Computed values

A 2D sheet of rhombohedral ordered InSe0.5S0.5 (space group R3m) (4-layer stack) was studied in rVV10 (remark: doubtful), where its electron affinity χ equals 5.4 eV.
A neutral N-site vacancy (site 2 of 4) in monoclinic Ge2SiN4 (space group Cc) (28-atom supercell, referenced to the pure elements) was studied in MACE-MPA-0 (machine-learned potential), where its defect formation energy equals 2.4 eV.
a B4 ZnO(10-10) slab (5.7-Å-thick slab) was studied in HSE06@PBE, where its computed direct gap Eg,dir equals 2.955 eV. Experimentally, bulk ZnO (wurtzite, P63mc) has a band gap of 3.37 eV (bulk).
Within DFT-PBEsol, a hexagonal NaBaP(10-10) slab (space group P-62m) (13.6-Å-thick slab) is found to have an average distance from each atom to its closest neighbor of 3.011 angstrom, a height difference between the highest and lowest nuclei in the film of 12.43 angstrom and a shortest nearest-neighbor distance of 2.846 angstrom.
an orthorhombic ZrPtGe2(010) slab (space group Pmn21) (12.4-Å-thick slab) was studied in DFT-PBE, where its vacuum work function equals 3.7 eV.
Within SevenNet-l3i5 (machine-learned potential), a rhombohedral LiSbO3(11-20) slab (space group R-3) (7.8-Å-thick slab) is found to have a surface energy per unit area of 1.1 J m⁻².
Li3Cl2Br (space group P3m1) was studied in DFT (r2SCAN) (remark: doubtful: it includes the strain energy of another functional's geometry), where its formation enthalpy equals -2.0 eV atom⁻¹.
A neutral Si vacancy (site 2 of 2) in GeSi3O8 (space group C2) (24-atom cell) was studied in DFT-PBE, where its total spin magnetic moment of the cell equals 4 Bohr magnetons and its largest on-site spin moment equals 0.981 Bohr magnetons.
rhombohedral ordered ZnHf0.5Zr0.5O3 (space group R3) was studied in DFT-PBEsol, where its computed VBM–CBM gap equals 3.6 eV.
a trigonal Rb2PdC2(11-20) slab (space group P-3m1) (10.7-Å-thick slab) was studied in DFT (r2SCAN), where its electron affinity χ equals 0.9 eV.
ZrGe2SiO8 (space group Cmmm) was studied in DFT (r2SCAN), where its formation enthalpy equals -2.5 eV atom⁻¹.
cubic NbLi (space group Pm-3m) was studied in DFT-PBEsol, where its cell volume per atom equals 15 Å³ per atom.
Within DFT-PBEsol, monoclinic Nb5TeSeS2 (space group Cm) is found to have a mean Se–neighbor distance (6 nearest neighbors) of 2.704 angstrom and a mean Te–neighbor distance (6 nearest neighbors) of 2.838 angstrom.
a delta′-NbN(10-10) slab (5.1-Å-thick slab) was studied in DFT-PBEsol, where its density of states N(E) averaged over approximately EF ± 0.2 eV equals 0.792 states/eV per atom.
The (110) surface of CoNiSi2 (space group Pmm2) (4.3 Å film) was studied in DFT-PBEsol, where its vacuum work function equals 5.0 eV.
A neutral Ga vacancy in GaAl2Sb3 (space group P3m1) (24-atom cell, from the pure elements) was studied in r2SCAN+D3(BJ) (remark: doubtful: it includes the strain energy of another functional's geometry), where its defect formation energy equals 2.6 eV.
an epsilon-FeSi(001) slab (4.4-Å-thick slab) was studied in SCAN (remark: doubtful), where its vacuum work function equals 4.8 eV.
Within DFT-PBEsol, tetragonal Sr2TiSnO6 (space group P4/mmm) is found to have a computed VBM–CBM gap of 2.9 eV.
an orthorhombic NbW3(010) slab (space group Cmmm) (4.5-Å-thick slab) was studied in DFT-PBE, where its vacuum work function equals 4.7 eV.
Within DFT-PBE, a neutral O-site vacancy (next to 2 Ge and 1 Si) in orthorhombic ordered Ge0.5Si0.5O2 (space group Cmmm) (24-atom supercell, referenced to the pure elements) (remark: doubtful: it includes the strain energy of another functional's geometry) is found to have a defect formation energy of 4.4 eV.
Within DFT-PBEsol, a monoclinic FeMoSi2(001) slab (space group P21) (4.7-Å-thick slab) is found to have a density of states N(E) averaged over approximately EF ± 0.2 eV of 0.907 states/eV per atom, an electron spin polarization in an energy window around EF of -31.95 % and a largest on-site spin moment of 1.786 Bohr magnetons.
Within PET-OMat-S+D3(BJ) (machine-learned potential), a neutral Te-site vacancy (site 1 of 4) in triclinic BiSb3Se2Te4 (space group P1) (30-atom supercell, referenced to the pure elements) is found to have a defect formation energy of 1.6 eV.
Neutral antisite Sc on the Al sublattice in monoclinic Sc2AlN3 (space group P21/m) (24-atom supercell, referenced to the pure elements) was studied in DFT (LDA), where its defect formation energy equals -1.8 eV.
The (11-20) surface of AlB2-type ScB2 (space group P6/mmm) (6.3 Å film) was studied in DFT-PBE, where its vacuum work function equals 3.8 eV. In experiments on the (11-20) surface of ScB2 (P6/mmm), the work function is 5 eV (single crystal, (11-20) face, synchrotron X-ray photoemission).